Simulation summary

We ran GFN1-xTB (tight binding) on CGe13Si2 (#156) and found that its calculated band gap is 0.00 eV.

We ran r2SCAN on WRu3 (#44) (uniaxially strained by -4.5% along [001]) and found that its volume is 13.9 Å³/atom.

We ran HSE06 on Ca2BiInS5 (Cmc21) and found that its energy of formation is -1.23 eV/atom.

We ran rVV10 on C3H5N3O8 (#36) and found that its lowest optical phonon at the zone centre (negative if imaginary) is 33.71 cm⁻¹.

When FeGe2 (iron digermanide) (#12) is calculated with PET-OMat-S (machine-learned potential), the lowest optical phonon at the zone centre (negative if imaginary) is 112.2 cm⁻¹.

When Pu2C3-type yttrium sesquicarbide (uniaxially strained by -3% along [110]) is calculated with PET-OMat-S (machine-learned potential), the volume is 13.9 Å³/atom.

We ran r2SCAN on Mg3Zr2TaZn3Sn3 (P-1) (P-1 order with 67% unlike pairs) and found that its volume is 19.0 Å³/atom.

We ran WC on KAuCl4 (potassium gold(III) chloride) (#14) (+2.4% strain along [010], no Poisson relaxation) (remark: doubtful) and found that its hole mass (harmonic mean over directions) is 3.049 m_e.

When VPt7 (Fm-3m) (at 8 GPa) is calculated with PBEsol+DMFT, the largest lasting moment of a d shell in the paramagnet is 1.257 μB, the largest instantaneous moment of a d shell is 2.208 μB and the mass enhancement of the quasiparticles is 1.405.

We ran r2SCAN on Zr2Ta3NbN2 (P4mm) (-0.8% biaxial strain in the (001) plane) and found that its density of states within about 0.2 eV of the Fermi level is 0.614 states/eV per atom, its energy relative to the unstrained cell is 1.974 meV/atom and its mean in-plane stress, positive in tension is -2.628 GPa.

When Mn3Pt (#115) (uniaxially strained by +1.6% along [100]) is calculated with r2SCAN, the density of states within about 0.4 eV of the Fermi level is 0.617 states/eV per atom and the largest spin moment on one atom is 3.515 μB. Experimentally, unstrained Mn3Pt (phase not stated) has an ordered moment of 3 μB (for Mn, triangular structure, neutron diffraction).

We ran HSE06+D3 on SiSe2 (Ibam) (-1.5% uniaxial strain along [100]) and found that its longest distance from Si to its first shell of neighbours is 2.275 Å.

We ran WC on CsKMgPb (#38) and found that its volume is 43.2 Å³/atom.

We ran PBEsol on CsCd4Bi3 (P4/mmm) (remark: doubtful: it relaxed to a cell whose proportions differ from the given one's by over 8%) and found that its density of states within about 0.2 eV of the Fermi level is 0.226 states/eV per atom, its shear modulus (Hill average) is 5.30 GPa, its Young's modulus (Hill average) is 14.96 GPa, its elastic constant C11 is 37.65 GPa, its elastic constant C12 is 24.16 GPa and its elastic constant C13 is 25.57 GPa.

We ran LDA on SrTiO3 (strontium titanium oxide) (#38) (remark: doubtful) and found that its volume is 11.5 Å³/atom. In experiments on SrTiO3 (Pm-3m), the volume is 11.91 Å³/atom (diffraction).

When PbSiGe6 (#82) (-2.25% equibiaxial strain in (110), other strain components zero) is calculated with GFN1-xTB (tight binding), the density of states within about 0.2 eV of the Fermi level is 0.046 states/eV per atom, the energy relative to the unstrained cell is 13.23 meV/atom and the mean in-plane stress, positive in tension is -3.810 GPa.